crystal; symmetry; case; theory; remark; result; experiment
InAu2Sb; P-6m2; -; SevenNet-0 (machine-learned potential); without LO-TO splitting; ω_max(Γ) 106 cm^-1; -
lanthanum scandium tantalum oxide (LaScTa2O8); P2; -; SevenNet-l3i5+D3(BJ) (machine-learned potential); -; ΔH_f -3.2 eV/atom; -
yttrium chloride (YCl3); -; 2D form; WC; -; ionisation energy 8.3 eV; -
Zr2CrCN2; P3m1; P = 6 GPa; PET-OMat-S (machine-learned potential); -; volume 11 Å³ per atom; -
ordered Sn0.25Ge0.375Si0.375; P3m1; -; MACE-MPA-0 (machine-learned potential); -; single-crystal elastic constant C44 29.33 GPa; -
gallium aluminum nitride (GaAl2N3); P3m1; P3m1 configuration, 17% heteroatomic pairs; PET-MAD-S 1.6 (machine-learned potential); -; energy measured from that of the P3m1 ordering with an unlike-pair fraction of 33% 0.550 meV/atom; -
beryllium mercury magnesium telluride (BeHg2Mg2Te5); R3m; -; DFT-PBE; -; "density ρ 5.498 g/cm3; average nearest-neighbor distance 2.730 Å; lattice parameter a 4.529 Å; unit cell dimension c 55.95 Å; mean bond length between the Mg site and its 4 nearest neighbours 2.798 Å"; -
alpha-LiAlO2; R-3m; +1.6% uniaxial strain along [1-100]; vdW-DF-C09; -; "E(ε) − E(0) 2.362 meV/atom; tension-positive uniaxial stress 5.655 GPa"; -
Al5Ga2As5Sb2; R3m; -; DFT (LDA); -; electron band mass 0.35 m_0; -
InSbSe3; -; sheet; DFT (LDA); -; electron band mass 0.14 m_0; -
PbSnTi2O6; P4/mmm; on the lattice of PbSnZr2O6; DFT-PBE; -; calculated bandgap energy 1.5 eV; -
AgNbO3; P4/mbm; +1% biaxial strain in the (001) plane; DFT-PBEsol; -; volume 12 Å³ per atom; unstrained AgNbO3 (Pbcm): volume 12.15 Å³/atom (292 K, diffraction)
double hexagonal close-packed Mg; -; -; RPBE; -; electronic density of states near the Fermi level (within about 0.2 eV) 0.429 states/eV per atom; -
In2CS; P3m1; -; PET-OMAD-S (machine-learned potential); -; "Hill-averaged shear modulus G_H 32.29 GPa; VRH Young's modulus 83.86 GPa; single-crystal elastic constant C11 132.0 GPa; single-crystal elastic constant C12 55.57 GPa; single-crystal elastic constant C13 30.07 GPa; single-crystal elastic constant C33 130.8 GPa"; -
intermetallic FeCo2Ni; Pmm2; -; PET-OMat-S (machine-learned potential); -; ΔH_f 0.0 eV/atom; -
indium gallium phosphide (In2GaP3); Imm2; -0.8% uniaxial deformation along [001]; PET-OMat-S (machine-learned potential); -; "E(ε) − E(0) 0.317 meV/atom; tension-positive uniaxial stress -0.506 GPa"; -